Calculated properties

| formula | space group | functional | result | measured |
|---|---|---|---|---|
| VFeCo2 | Fm-3m | DFT (r2SCAN) | ρ_calc 7.98 g/cm³; energy relative to competing phases 35 meV per atom; atomization energy per atom 4.85 eV atom⁻¹; D(EF) 0.49 per eV per atom | - |
| Ca4BiBr5 | C2/m, monoclinic | r2SCAN+rVV10 | total magnetic moment per atom 0.0 μB per atom | - |
| BeAlBC2 | P2/m, monoclinic | DFT (r2SCAN) | total magnetic moment per atom 0.0 μB per atom | - |
| ZrNi3B2 | P-62m | DFT (PBE) | ρ_calc 7.43 g/cm³; energy relative to competing phases 139 meV per atom; atomization energy per atom 5.95 eV atom⁻¹; D(EF) 0.74 per eV per atom | - |
| Tl2PbSnF6 | P1, triclinic | hybrid DFT (HSE06) | calculated electronic band gap 3.6 eV | - |
| Cs2CdTcBr6 | Fm-3m, cubic | DFT (r2SCAN) | E_f -1.2 eV atom⁻¹ | - |
| Zr2N2S | P63/mmc, hexagonal | DFT (PBE) | total magnetic moment per atom 0.0 μB per atom | - |
| MoCrC | Pna21 | DFT (r2SCAN) | ρ_calc 7.77 g/cm³; D(EF) 0.59 per eV per atom | - |
| K3BeF5 | I4/mcm, tetragonal | DFT (r2SCAN) | mean atomic volume 15 Å³/atom | K3BeF5 (P4/ncc): volume = 15.38 Å³/atom (diffraction) |
| TlAgHfSe3 | Cmcm, orthorhombic | DFT (r2SCAN) | ρ_calc 8.02 g/cm³; atomization energy per atom 4.06 eV atom⁻¹ | - |
| Li6BiH2I | P63/mmc | DD-RSH-CAM with spin-orbit coupling | calculated DD-RSH-CAM minimum direct gap minus fundamental gap 0.16 eV | - |
| BaMg2IrH8 | P-3m1, trigonal | DFT (r2SCAN) | bulk modulus B0 49 GPa | - |